Simulation summary

Ba2 Nb1 O6 Ti1 in Fm-3m, #225, external pressure of 6 GPa / DFT (PBEsol) / electron-phonon coupling strength λ 0.167 / electron mean free path at 300 K 16.85 nm
C2 La1 N1 Y2 in P-3m1, #164, -1% (0001) biaxial strain / DFT (r2SCAN) (remark: without LO-TO splitting) / highest-frequency Γ mode without LO–TO splitting 482 cm^-1
Cu1 Hg3 Ti4 in I4/mmm, #139 / hybrid DFT (HSE06) / net spin moment 0.58 μB/atom
CaMgPt2Al in I-4m2 / DFT (PBEsol) / second-order elastic constant C33 169.2 GPa / second-order elastic constant C44 27.19 GPa / intraband plasma frequency ω_p (isotropic average) 5.552 eV / intraband plasma frequency ω_p (E ∥ ab) 5.260 eV / intraband plasma energy for polarisation parallel to the c axis 6.093 eV / orientation-averaged ρλ product 12.98 10⁻¹⁶ Ω m²
ordered Zr0.5Hf0.5Ru in Fm-3m, #225 / hybrid DFT (HSE06) / V/N 17.0 Å³/atom
BCl in P42/nmc, at 2 GPa / PET-OMat-S+D3(BJ) (machine-learned potential) / lowest optical-branch frequency at the BZ center (negative for an imaginary mode) 70.08 cm^-1
Cu1 Ni1 Sn4 in R-3m, #166 / PET-OMat-S (machine-learned potential) / E_f -0.08 eV per atom
Al1 Ba1 Ga1 Se4 in P4/nbm, #125, -1.5% (001) biaxial strain / r²SCANh / calculated lowest direct bandgap 3.197 eV
Ag2 Bi1 In4 Ni2 Sb3 in C2, #5 / DFT (r2SCAN) / mass per unit volume 8.572 g/cm^3 / average nearest-neighbor distance 2.757 Å / a-axis lattice constant 9.653 Å / lattice parameter b 9.794 Å / c-axis length 5.616 Å / lattice parameter β (conventional cell) 94.26 deg
Al1 Ga1 Y1 Zn2 in Imm2, #44 / DFT (PBEsol) / B_0 89 GPa
GeSi4C5 in Imm2 / DFT (r2SCAN) (remark: doubtful) / m_e* 0.29 m_e
Ga1 In1 Y1 Zr1 in P4mm, #99, lattice fixed to that of ScZrInGa / AM05+SOC / average DOS within approximately ±0.2 eV of the Fermi level 0.871 states/eV per atom
A15 vanadium-gallium in Pm-3n, #223, +3% (001) biaxial strain / DFT (PBEsol) / mass per unit volume 6.831 g/cm^3 / average nearest-neighbor distance 2.370 Å / shortest V–neighbor distance in the first coordination shell 2.285 Å / longest V bond length in the first coordination shell 2.981 Å / perpendicular strain ε_⊥ along the (001) normal -3.141 %; vs measured: unstrained V3Ga (Pm-3n): density 6.64 g/cm³ (x-ray lattice parameters)
Ca1 Mg1 O6 W1 Y1 in Cm, #8 / DFT (r2SCAN) / V/N 12.5 Å³/atom
1T-titanium(IV) sulfide, +3.6% [1-100]/[11-20] shear strain / r²SCAN+D3(BJ) (remark: without LO-TO splitting) / highest-frequency Γ mode without LO–TO splitting 380 cm^-1
ordered Sr2Zn0.5Mg0.5 in P4/mmm, #123 / hybrid DFT (HSE06) (remark: without LO-TO splitting) / highest-frequency Γ mode without LO–TO splitting 165 cm^-1
Au2 La1 Sn2 in I4/mmm, #139 / MS0 / E_f -0.73 eV per atom
Al9 Mo2 Ti1 in Fmmm, #69 / hybrid DFT (HSE06) / average DOS within approximately ±0.4 eV of the Fermi level 0.257 states/eV per atom
Mo2 Ti2 V1 in R-3m, #166 / HISS / V/N 15.3 Å³/atom
Be1 Hg4 Se5 in I-4, #82, -2% (001) biaxial strain / hybrid DFT (HSE06) / calculated lowest direct bandgap 0.568 eV / E_strained − E_unstrained 3.939 meV per atom / mean biaxial stress (tension positive) -1.219 GPa
D019 YMg3 in P6_3/mmc, #194 / DFT (PBEsol) / V/N 24.4 Å³/atom
Ba4 Bi1 Br1 S1 Te1 in I-4m2, #119 / MACE-MPA-0 (machine-learned potential) / B_0 28 GPa
Ca2Zn2SiGe in P-6m2 / hybrid DFT (HSE06) / average DOS within approximately ±0.2 eV of the Fermi level 0.123 states/eV per atom
S5 Se1 Zn6 in P31m, #157 / DFT (PBEsol) / lattice thermal conductivity at 300 K, averaged over x, y and z 22.67 W m⁻¹ K⁻¹ / lattice thermal conductivity κ_⊥ (normal to c) at 300 K 22.70 W m⁻¹ K⁻¹ / κ_ph ∥ c at 300 K 22.61 W m⁻¹ K⁻¹ / κ_l,avg (300 K, no isotope scattering) 24.25 W m⁻¹ K⁻¹
ordered W0.5Mo0.5Si0.5Ge1.5 in Cm, #8 / optB88-vdW (remark: doubtful: it includes the strain energy of another functional's geometry) / E_f 0.07 eV per atom
zincite (zinc(II) oxide) / DFT (LDA) / V/N 11.4 Å³/atom; vs measured: volume 11.90 Å³/atom (293 K, diffraction)
Bi1 Ti1 Zr1 in I4/mmm, #139 / PET-OMAD-S (machine-learned potential) (remark: without LO-TO splitting) / highest-frequency Γ mode without LO–TO splitting 232 cm^-1
Br6 Na1 Rb1 Te1 in P312, #149 / PET-MAD-S 1.6 (machine-learned potential) (remark: without LO-TO splitting) / highest-frequency Γ mode without LO–TO splitting 206 cm^-1
ordered Sr0.75Ca0.25Cl2 in I4/mmm, #139 / HSE12s (remark: doubtful) / harmonic average of the effective mass of holes over crystal directions 1.007 m_e
Mg1 Sc1 Si2 in P4/mmm, #123, lattice fixed to that of MgScGe2 / DFT (PBEsol) / lowest optical-branch frequency at the BZ center (negative for an imaginary mode) 126.9 cm^-1
Nb1 Pd1 Si1 in Pnma, #62 / DFT (LDA) (remark: doubtful: it includes the strain energy of another functional's geometry) / E_f -0.76 eV per atom
O3 Ti1 in R-3c, #167, lattice fixed to that of IrO3 / DFT (r2SCAN) / calculated bandgap energy 0.00 eV